First-principles data

Q: What does GAM give for monoclinic V2La2C3 in C2/m, No. 12?
A: The near-Fermi-level density of states (DOS, window half-width ≈ 0.2 eV) is 0.668 states/eV per atom.

Q: What does LDA give for hexagonal ZrS2 in P63mc, No. 186 (+1% (0001) biaxial strain)?
A: The reciprocal of the direction-averaged inverse hole effective mass is 0.835 mₑ.

Q: What does GGA-PBEsol give for rhombohedral Cd2Mg2S3Se in R-3m, No. 166?
A: The volume is 19.3 Å³ per atom.

Q: What does LDA give for orthorhombic ZnHg3S2Se2 in Cmm2, No. 35 (-3% [100] uniaxial strain)?
A: The calculated band gap is 0.00 eV.

Task: estimate the GGA-PBEsol result for tetragonal LiPt4Sc5 in P4/mmm, No. 123.
Answer: near-Fermi-level density of states (DOS, window half-width ≈ 0.2 eV) 0.698 states/eV per atom

Q: What does HSE give for tetragonal Lu3O4At in P4/mmm, No. 123?
A: The calculated band gap is 2.76 eV.

Task: estimate the PET-OMat-S (machine-learned potential) result for orthorhombic CGeSi3 in Imm2, No. 44.
Answer: ΘD (elastic) 603.8 K

Q: What does AM05 give for rhombohedral CsBrF6 in R-3m, No. 166?
A: The enthalpy of formation is -1.62 eV per atom.

Q: What does r²SCAN give for NbVNi12In2 in I4/mmm?
A: The cell parameter a is 5.154 Å, the c-axis length is 14.49 Å, the ρ is 9.301 g/cm3 and the avg. NN distance rNN is 2.501 Å.

Task: estimate the r2SCAN+SOC result for tetragonal In3Rh2Fe in P4/mmm, No. 123 (remark: not the ground state).
Answer: magnetic moment 0.40 μB/atom

Q: What does LDA give for Co4PdCu in P-6?
A: The volume is 11.0 Å³ per atom.

Task: estimate the HSE result for 6H-SiC in P63mc, No. 186.
Answer: volume 10.3 Å³ per atom
As measured, it has a volume of 10.36 Å³/atom (6-layer polytype, diffraction).